{"formula": "Y2RuZnC", "sg": "P4/mmm", "case": "+1% biaxial strain in the (100) plane", "xc": "r2SCAN", "lattice constant c [Å]": 3.909, "density [g/cm³]": 6.131, "mean distance to the nearest neighbour [Å]": 2.405, "shortest distance from C to its first shell of neighbours [Å]": 1.954, "longest distance from C to its first shell of neighbours [Å]": 1.954, "strain normal to the (100) plane [%]": -0.331}
{"formula": "Pd3Ni3Ag2AuSn6", "sg": "R3", "case": "+2% biaxial strain in the (10-10) plane", "xc": "r2SCAN", "lattice constant c [Å]": 16.82, "density [g/cm³]": 9.730, "mean distance to the nearest neighbour [Å]": 2.673, "shortest distance from Ag to its first shell of neighbours [Å]": 2.769, "longest distance from Ag to its first shell of neighbours [Å]": 3.083, "strain normal to the (10-10) plane [%]": -2.007}
{"formula": "AgCuHgGeTe4", "sg": "I-4", "case": "+0.8% strain applied along the [110] axis", "xc": "r2SCAN", "lattice constant c [Å]": 12.09, "density [g/cm³]": 6.510, "mean distance to the nearest neighbour [Å]": 2.636, "shortest distance from Cu to its first shell of neighbours [Å]": 2.561, "longest distance from Cu to its first shell of neighbours [Å]": 2.562, "mean transverse strain [%]": -0.283}
{"formula": "InGa2", "sg": "I4/mmm", "case": "+1% biaxial strain parallel to (001)", "xc": "r2SCAN", "remark": "doubtful: the k-mesh, or the interpolation on it, may be too coarse", "lattice constant c [Å]": 10.91, "density [g/cm³]": 6.632, "mean distance to the nearest neighbour [Å]": 2.930, "shortest distance from Ga to its first shell of neighbours [Å]": 2.829, "longest distance from Ga to its first shell of neighbours [Å]": 3.465, "strain normal to the (001) plane [%]": -0.555}
{"formula": "ScZr2Rh4Zn", "sg": "R-3m", "case": "-1.5% biaxial strain parallel to (11-20)", "xc": "r2SCAN", "lattice constant c [Å]": 21.85, "density [g/cm³]": 9.085, "mean distance to the nearest neighbour [Å]": 2.689, "shortest distance from Zn to its first shell of neighbours [Å]": 2.731, "longest distance from Zn to its first shell of neighbours [Å]": 3.139, "strain normal to the (11-20) plane [%]": 1.704}
{"formula": "ordered TiP0.5Sb0.5", "sg": "P6_3/mmc", "case": "-1% strain applied along the [11-20] axis", "xc": "r2SCAN", "lattice constant c [Å]": 12.60, "density [g/cm³]": 5.745, "mean distance to the nearest neighbour [Å]": 2.538, "shortest distance from Sb to its first shell of neighbours [Å]": 2.813, "longest distance from Sb to its first shell of neighbours [Å]": 2.819, "mean transverse strain [%]": 0.279}
{"formula": "ZrP2O6F2", "sg": "P-3m1", "xc": "r²SCAN+D3(BJ)", "remark": "doubtful", "lattice constant c [Å]": 5.699}
{"formula": "Co4Rh5Zn", "sg": "P4/mmm", "case": "-1% strain applied along the [100] axis", "xc": "PBEsol", "lattice constant c [Å]": 17.82, "density [g/cm³]": 11.08, "mean distance to the nearest neighbour [Å]": 2.541, "shortest distance from Co to its first shell of neighbours [Å]": 2.518, "longest distance from Co to its first shell of neighbours [Å]": 2.632, "mean transverse strain [%]": 0.254}
{"formula": "C5H12N2S", "sg": "P2_1/c", "case": "at a pressure of 0.5 GPa", "xc": "r²SCAN+D3(BJ)", "remark": "doubtful: two programs disagree under rVV10", "lattice constant c [Å]": 7.940, "change in volume [%]": -4.355}
{"formula": "MoZn", "sg": "I4/mmm", "case": "-2% biaxial strain parallel to (100)", "xc": "r2SCAN", "lattice constant c [Å]": 11.69, "density [g/cm³]": 9.259, "mean distance to the nearest neighbour [Å]": 2.605, "shortest distance from Zn to its first shell of neighbours [Å]": 2.594, "longest distance from Zn to its first shell of neighbours [Å]": 3.150, "strain normal to the (100) plane [%]": 1.521}
{"formula": "PuO", "sg": "R-3m", "case": "+0.8% strain applied along the [1-100] axis", "xc": "PBEsol", "lattice constant c [Å]": 8.527, "density [g/cm³]": 15.29, "mean distance to the nearest neighbour [Å]": 2.416, "shortest distance from O to its first shell of neighbours [Å]": 2.416, "longest distance from O to its first shell of neighbours [Å]": 2.421, "mean transverse strain [%]": -0.237, "measured": "unstrained PuO (fcc, Fm-3m): density = 14.17 g/cm³ (X-ray density for Pu atomic weight 244)"}
{"formula": "Ag3GeF7", "sg": "R3m", "case": "+3% uniaxial strain along [11-20]", "xc": "PBEsol", "lattice constant c [Å]": 9.728, "density [g/cm³]": 6.146, "mean distance to the nearest neighbour [Å]": 2.044, "shortest distance from Ag to its first shell of neighbours [Å]": 2.359, "longest distance from Ag to its first shell of neighbours [Å]": 2.624, "mean transverse strain [%]": -1.190}
{"formula": "Li2TeCl6", "sg": "P-31c", "xc": "r²SCAN+D3(BJ)", "remark": "doubtful", "lattice constant c [Å]": 11.69}
{"formula": "Eu2PBr", "sg": "R-3m", "case": "-1% strain applied along the [11-20] axis", "xc": "PBEsol", "lattice constant c [Å]": 20.98, "density [g/cm³]": 6.518, "mean distance to the nearest neighbour [Å]": 2.917, "shortest distance from Br to its first shell of neighbours [Å]": 3.112, "longest distance from Br to its first shell of neighbours [Å]": 3.118, "mean transverse strain [%]": 0.282, "measured": "unstrained Eu2PBr (R-3m): a = 4.385, c = 21.9 Å"}
{"formula": "chalcopyrite CdGeAs2", "sg": "I-42d", "case": "-1.2% biaxial strain parallel to (100)", "xc": "r2SCAN", "lattice constant c [Å]": 11.17, "density [g/cm³]": 5.560, "mean distance to the nearest neighbour [Å]": 2.487, "shortest distance from Cd to its first shell of neighbours [Å]": 2.641, "longest distance from Cd to its first shell of neighbours [Å]": 2.642, "strain normal to the (100) plane [%]": 1.232, "measured": "unstrained CdGeAs2 (I-42d): a = 5.946, c = 11.213 Å; unstrained CdGeAs2 (chalcopyrite, I-42d): density = 5.6 g/cm³ (pycnometric)"}
{"formula": "Sn2HfF8", "sg": "C2/m", "case": "+1.5% biaxial strain in the (001) plane", "xc": "rev-vdW-DF2", "remark": "doubtful", "lattice constant c [Å]": 4.962}
{"formula": "N", "sg": "P6_3/mmc", "case": "at a pressure of 0.5 GPa", "xc": "HSE06+D3", "remark": "doubtful: two programs disagree under rev-vdW-DF2", "lattice constant c [Å]": 7.259, "change in volume [%]": -8.825, "measured": "N2 (β, A3, P63/mmc) at ambient pressure: a = 4.04, c = 6.62 Å (40 K)"}
{"formula": "CuZnHgBSe4", "sg": "I-4", "case": "-0.5% strain applied along the [100] axis", "xc": "HSE06", "lattice constant c [Å]": 10.57, "density [g/cm³]": 6.466, "mean distance to the nearest neighbour [Å]": 2.242, "shortest distance from Se to its first shell of neighbours [Å]": 2.073, "longest distance from Se to its first shell of neighbours [Å]": 2.073}
{"formula": "PdPt2Sb2", "sg": "R-3m", "case": "-1% strain applied along the [11-20] axis", "xc": "r2SCAN", "lattice constant c [Å]": 21.33, "density [g/cm³]": 12.35, "mean distance to the nearest neighbour [Å]": 2.652, "shortest distance from Sb to its first shell of neighbours [Å]": 2.618, "longest distance from Sb to its first shell of neighbours [Å]": 2.816, "mean transverse strain [%]": 0.423}
{"formula": "Cu2ZnGeS4", "sg": "Ama2", "case": "-2% biaxial strain in the (001) plane", "xc": "HSE06", "remark": "doubtful: the cell may not be fully relaxed", "lattice constant c [Å]": 11.01, "density [g/cm³]": 4.312, "mean distance to the nearest neighbour [Å]": 2.264, "shortest distance from Ge to its first shell of neighbours [Å]": 2.195, "longest distance from Ge to its first shell of neighbours [Å]": 2.293, "strain normal to the (001) plane [%]": 4.384, "measured": "unstrained Cu2ZnGeS4 (orthorhombic, Pmn21): density = 4.34 g/cm³"}
{"formula": "CdCr2VO6", "sg": "R3", "case": "+3% strain applied along the [11-20] axis", "xc": "r2SCAN", "lattice constant c [Å]": 13.65, "density [g/cm³]": 5.734, "longest distance from O to its first shell of neighbours [Å]": 2.161, "mean transverse strain [%]": -0.964}
{"formula": "V4Co5Sb5", "sg": "I-4", "case": "+1% biaxial strain parallel to (100)", "xc": "r2SCAN", "lattice constant c [Å]": 5.805, "density [g/cm³]": 7.759, "mean distance to the nearest neighbour [Å]": 2.405, "shortest distance from V to its first shell of neighbours [Å]": 2.347, "longest distance from V to its first shell of neighbours [Å]": 2.518, "strain normal to the (100) plane [%]": -0.790}
{"formula": "Ba3Mg4Zn2Sb6", "sg": "P31m", "case": "-1.6% strain applied along the [11-20] axis", "xc": "HSE06", "lattice constant c [Å]": 8.157, "density [g/cm³]": 4.886, "mean distance to the nearest neighbour [Å]": 2.944, "shortest distance from Sb to its first shell of neighbours [Å]": 2.786, "longest distance from Sb to its first shell of neighbours [Å]": 2.910, "mean transverse strain [%]": 0.397}
{"formula": "Sc6WO12", "sg": "R-3", "case": "-1% uniaxial strain along [1-100]", "xc": "HSE06", "lattice constant c [Å]": 8.756, "density [g/cm³]": 4.978, "mean distance to the nearest neighbour [Å]": 1.991, "shortest distance from O to its first shell of neighbours [Å]": 1.909, "longest distance from O to its first shell of neighbours [Å]": 2.220, "mean transverse strain [%]": 0.329, "measured": "unstrained Sc6WO12 (R-3): a = 9.326, c = 8.826 Å (diffraction)"}